Computed values

1. CuPt-ordered In2AsSb: LDA energy of formation -0.14 eV/atom
2. Hf2Zr4C3N3 (C2/m), +2.4% biaxial strain in the (100) plane, other dimensions held: PBE computed band gap 0.00 eV
3. ZnGeN2 (R3m, rhombohedral): PBE+D3(BJ) energy of formation -0.07 eV/atom
4. LiMg6MnO8 (P4/mmm, tetragonal): PBE+U largest spin moment on one atom 3.980 μB
5. SiO2 (C2221), +3% uniaxial strain along [001], other dimensions held: LAK energy relative to the unstrained cell 2.208 meV/atom, uniaxial stress, positive in tension 2.070 GPa
6. B2NP (P3m1, trigonal): r2SCAN energy of formation -0.29 eV/atom
7. η-AuSn4 (Ccce, orthorhombic), -0.75% biaxial strain in the (010) plane: r2SCAN longest distance from Sn to its first shell of neighbours 3.063 Å, strain normal to the (010) plane 0.761 %
8. Ga5N4As (R3m, rhombohedral): PET-OMat-S (machine-learned potential) (remark: without LO-TO splitting) top optical phonon 645 cm-1
9. TaW2N3 (Amm2, orthorhombic), +3% biaxial strain in the (100) plane: PBEsol volume 10.7 Å³/atom
10. Ag2PbPI (P3m1, trigonal): LDA energy of formation -0.14 eV/atom
11. KNaGa2Te4 (I422, tetragonal), +1% uniaxial strain along [110]: WC computed band gap 0.34 eV
12. SnGeS2Se2 (P3m1, trigonal): rVV10 shear modulus (Hill average) 16.11 GPa, Young's modulus (Hill average) 42.14 GPa, elastic constant C11 98.33 GPa, elastic constant C12 37.83 GPa, elastic constant C13 21.55 GPa, elastic constant C33 31.36 GPa
13. MnPtAl4 (I4/mmm): SevenNet-0 (machine-learned potential) volume 16.3 Å³/atom
14. ZrTe (P-6m2, hexagonal): PBE lattice constant a 3.795 Å, lattice constant c 3.890 Å, density 7.490 g/cm³, mean distance to the nearest neighbour 2.930 Å; vs observed: a = 3.763, c = 3.862 Å (diffraction)
15. Sb (P63/mmc, hexagonal): SCAN (remark: doubtful) density of states within about 0.2 eV of the Fermi level 0.444 states/eV per atom
16. YLaSi2O7 (C2): PBEsol shear modulus (Hill average) 45.58 GPa, Young's modulus (Hill average) 122.2 GPa, Poisson's ratio (Hill average) 0.341, longitudinal speed of sound in a polycrystal 6.557 km/s, transverse speed of sound in a polycrystal 3.225 km/s
17. MnFe (P4/nmm, tetragonal), +0.75% biaxial strain in the (001) plane: PBEsol volume 10.9 Å³/atom
18. Cs2VGe3O9 (P63/m, hexagonal): PBE+U largest spin moment on one atom 1.010 μB
19. HfZr3O8 (C2/m, monoclinic), at 16 GPa: PET-MAD-S 1.6 (machine-learned potential) volume 10.3 Å³/atom
20. BiSbSe3 (R3m, rhombohedral), at 8 GPa: PBEsol density of states within about 0.2 eV of the Fermi level 0.228 states/eV per atom
21. InIO3 (P63, hexagonal): MACE-MPA-0 (machine-learned potential) (remark: without LO-TO splitting) top optical phonon 399 cm-1
22. ScCuH2F2 (R3m, rhombohedral): rev-vdW-DF2 density 3.347 g/cm³, mean distance to the nearest neighbour 1.920 Å, lattice constant a 3.262 Å, lattice constant c 23.99 Å, mean distance from the Cu site to its 3 nearest neighbours 1.887 Å
23. WTiO4 (C2/m, monoclinic), -1.5% biaxial strain in the (001) plane: PBE energy relative to the unstrained cell 7.267 meV/atom, mean in-plane stress, positive in tension -6.245 GPa
24. La2TiGaO6 (P4/mmm): MACE-MPA-0 (machine-learned potential) energy of formation -3.07 eV/atom
25. hexagonal CdTe (P63mc, hexagonal): SevenNet-l3i5+D3(BJ) (machine-learned potential) lowest optical phonon at the zone centre (negative if imaginary) 22.45 cm⁻¹
26. LuTaO4 (P-4m2, tetragonal), at 6 GPa: PBE0@PBE computed band gap 5.21 eV
27. CdTa2O6 (P42/mnm, tetragonal): PBEsol computed band gap 2.73 eV
28. cubic SrTiO3 (Pm-3m, cubic): PBE volume 12.2 Å³/atom; vs observed: volume 11.91 Å³/atom (diffraction)
29. trigonal Te (P3121): PBEsol (remark: doubtful) shear modulus (Hill average) 24.04 GPa, Young's modulus (Hill average) 59.24 GPa, elastic constant C11 54.49 GPa, elastic constant C12 12.90 GPa, elastic constant C13 33.92 GPa, elastic constant C33 90.10 GPa; vs observed: shear modulus 15.7 GPa (291 K), Young's modulus 41 GPa, C11 32.7 GPa (trigonal, single crystal), C12 8.6 GPa (trigonal, adiabatic), C13 24.5 GPa (single crystal), C33 71.7 GPa (trigonal, single crystal, 298 K)
30. HfVMn (Imma, orthorhombic), +1% uniaxial strain along [001]: WC density of states within about 0.2 eV of the Fermi level 0.658 states/eV per atom, energy relative to the unstrained cell 0.686 meV/atom, uniaxial stress, positive in tension 1.585 GPa
31. NaAs (P212121, orthorhombic): BLYP elastic Debye temperature 190.6 K
32. NiSbS3, 2D form: HSEsol (remark: doubtful: a missing or small moment may come from starting with too little spin, or none) computed band gap 0.82 eV